Computed values

* CsCl-type nitinol: EAM (force field) volume per atom 14.2 A^3/atom [observed: TiNi (P21/m): volume 13.73 Å³/atom (diffraction)]
* WSSe (space group Cm): HSE06@PBE calculated bandgap 1.27 eV [observed: WSSe (P3m1): optical gap 1.9 eV (film, 1 layer, 0 K, photoluminescence)]
* TaNb2AsO10 (space group No. 6): r²SCAN minimum first-shell distance around Ta 1.852 angstrom, largest Ta–ligand distance in the first coordination shell 2.198 angstrom
* stishovite (SiO2) (space group P42/mnm): revPBE relative total energy (P3221 phase taken as zero) 255.0 meV per atom
* CsLiPb2Cl6 (space group No. 123): HSE06@PBE calculated bandgap 2.24 eV
* L12 AgAu3 (space group No. 221): GGA-PBEsol calculated bandgap 0.00 eV
* MgCd2Zn3O6 (space group No. 8): MACE-MPA-0+D3(BJ) (machine-learned potential) formation energy from the elements -1.63 eV atom⁻¹
* Ge2SSe, 2D sheet: LDA (remark: doubtful) electron effective mass m* 0.18 m_e